{"compound": "CsCl-type AuSc", "method": "revPBE", "length of lattice vector a [Å]": 3.430, "observed": "a = 3.369 Å (experimental lattice constant quoted from earlier work)"}
{"compound": "AlTa4C3 MAX phase", "method": "SCAN", "formation enthalpy [eV atom⁻¹]": -0.58}
{"compound": "tetragonal WCaO4", "method": "RPBE", "high-frequency dielectric constant": 3.56, "observed": "electronic permittivity = 3.75 (scheelite, along c)"}
{"compound": "α-Ti", "space_group": "No. 194", "method": "DFT (r2SCAN)", "longitudinal sound speed c_l [km s⁻¹]": 6.41, "transverse sound velocity [km s⁻¹]": 3.41, "θ_D [K]": 439, "observed": "longitudinal speed of sound = 6.07 km/s (polycrystal, 295 K), transverse speed of sound = 3.12 km/s (at room temperature), Debye temperature = 420 K (low-temperature value)"}
{"compound": "orthorhombic HgYCsSe3", "space_group": "No. 63", "system": "r2SCAN+rVV10 optimized structure", "method": "r²SCAN0", "computed band gap E_g [eV]": 3.25, "observed": "band gap = 2.54 eV (orthorhombic, single crystal, (001) face, measured on (001) crystal face)"}
{"compound": "Pd(IO3)2", "space_group": "Pbca", "method": "revPBE+D3", "V/N [A^3/atom]": 14.8, "observed": "volume = 14.76 Å³/atom (293 K, diffraction)"}
{"compound": "monoclinic InKSe2", "space_group": "No. 15", "method": "DFT (PBE)", "formation enthalpy [eV atom⁻¹]": -0.92}
{"compound": "TlBiTe2", "space_group": "R-3m", "method": "vdW-DF2", "formation enthalpy [eV atom⁻¹]": -0.33}
{"compound": "Ruddlesden-Popper Zr2Ba3S7", "space_group": "No. 136", "method": "hybrid DFT (HSE06)", "computed E_g (direct) [eV]": 1.70, "observed": "band gap = 1.28 eV (single crystal, 295 K, photoluminescence peak)"}
{"compound": "cubic CoKF3", "method": "PBE+D3", "remark": "the highest of several", "LO(Γ) frequency [cm-1]": 479}
{"compound": "LiH", "space_group": "Fm-3m", "system": "on the r2SCAN+rVV10 structure", "method": "DFT (r2SCAN)", "remark": "of the electrons alone, at long wavelengths", "refraction index": 1.97, "refractive index anisotropy (Δn)": 0.000, "observed": "refractive index = 1.9847 (at 589.2 nm, 298 K, prism refraction)"}
{"compound": "C40 CrSi2", "space_group": "No. 180", "method": "vdW-DF-cx", "formation enthalpy [eV atom⁻¹]": -0.40, "observed": "formation enthalpy = -77.4 kJ/mol (298.15 K)"}
{"compound": "geikielite (TiMgO3)", "method": "r²SCAN0", "G (polycrystalline average) [GPa]": 103, "aggregate Young's modulus [GPa]": 262, "polycrystalline Poisson's ratio ν": 0.273, "stiffness matrix element C11 [GPa]": 373, "stiffness matrix element C12 [GPa]": 157, "stiffness matrix element C13 [GPa]": 96.5}
{"compound": "monoclinic SnCdNa2S4", "space_group": "No. 5", "system": "r2SCAN+rVV10 optimized structure", "method": "G0W0@r²SCAN", "computed E_g (direct) [eV]": 3.62}
{"compound": "CeRu2Si2", "space_group": "I4/mmm", "method": "vdW-DF-cx", "length of lattice vector a [Å]": 4.169, "lattice constant c [Å]": 9.605, "observed": "a = 4.192, c = 9.78 Å (ThCr2Si2 type)"}
{"compound": "L12 Pt3Sc", "space_group": "No. 221", "method": "MS2", "length of lattice vector a [Å]": 3.951, "observed": "a = 3.958 Å (diffraction)"}